Simulation summary

compound  symmetry  system  functional  remark  result  experiment
rhombohedral sodium mercury phosphide (Na4HgP2)  R-3m  (11-20) facet, slab thickness = 12.4 Å  revTPSS  doubtful: it includes the strain energy of another functional's geometry  surface energy γ 0.40 J m-2  -
Fr2NaFeCl6  Fm-3m  Mg substituting for Fe, 1 in 4  SCAN0  -  calculated maximum bandgap in the neighbourhood of the Fermi energy 3.203 eV; total spin magnetic moment of the cell 14 μ_B; highest spin magnetic moment among all atomic sites 4.192 μ_B  -
chalcopyrite CuAlSe2  I-42d  Te substituting for Cu, 1 in 8  DFT-HSE06  doubtful: a hybrid seldom loses a moment, so this one has probably kept a false state from its start  calculated maximum bandgap in the neighbourhood of the Fermi energy 1.014 eV; calculated highest occupied to lowest unoccupied eigenvalue gap 0.000 eV; total spin magnetic moment of the cell 0.000 μ_B; highest spin magnetic moment among all atomic sites 0.000 μ_B  undoped CuAlSe2 (I-42d): band gap = 2.67 eV (295 K)
Ta2Mo13  P-1  -  DFT-HSE06  -  DOS near E_F (about ±0.4 eV) 0.409 states/eV per atom  -
monoclinic InGa5Te3Se3  Cm  sheet, thickness of 2 layers  MACE-MPA-0+D3(BJ) (machine-learned potential)  -  cleavage energy E_cl 0.35 J m-2  -
Ru3Ir2Co5  P3m1  -  DFT-PBEsol  -  DOS near E_F (about ±0.4 eV) 1.044 states/eV per atom; spin polarization ratio near the Fermi energy -13.60 %; highest spin magnetic moment among all atomic sites 1.790 μ_B  -
(100)-oriented monoclinic Fe-Ir compound Fe2Ir surface  C2/m  slab thickness = 12.5 Å  DFT-HSE06  -  work function φ 4.20 eV  -
(11-20)-oriented rhombohedral La-Sc compound La2Sc3 surface  R-3m  slab thickness = 5.1 Å  DFT-r2SCAN  -  work function φ 2.89 eV  -
YPdGe2  Cmcm  (001) surface, 4.3 Å film  mBEEF  -  DOS near E_F (about ±0.2 eV) 0.741 states/eV per atom  -
tetragonal manganese distannide  I4/mcm  -  DFT-PBEsol  -  DOS near E_F (about ±0.4 eV) 0.618 states/eV per atom; spin polarization ratio near the Fermi energy -27.76 %; highest spin magnetic moment among all atomic sites 2.172 μ_B  ordered moment = 2.33 μB (for Mn)
hexagonal dinickel silicide  P-62m  -  PBEsol+DMFT  -  maximum PM-phase persistent d-shell moment 0.041 μ_B; largest instantaneous d-shell magnetic moment 0.976 μ_B; m*/m_band 1.233  -
rhombohedral InSbO3  R-3  sheet, 1L  DFT-r2SCAN  -  conduction band minimum below the vacuum level 2.00 eV  -
Ti2TaRh3  P4/mmm  -  DFT-r2SCAN  -  V/N 15.0 A^3/atom  -
(110)-oriented cubic Ti-Ta-W compound TiTaW2 surface  F-43m  slab thickness = 6.7 Å  DFT-PBEsol  -  work function φ 4.81 eV  -
orthorhombic SrHN  Cmcm  -  SevenNet-0 (machine-learned potential)  -  enthalpy of formation -0.73 eV per atom  -
hexagonal magnesium boronitride  P6_3/mmc  Pb-for-Mg substitution (4-fold site), 1-in-18 replacement  DFT-r2SCAN  -  cell parameter a 3.582 angstrom; length of lattice vector c 15.97 angstrom; average nearest-neighbor distance at the 4-coordinate dopant site 2.511 angstrom; volumetric strain based on volume per atom 2.874 %  -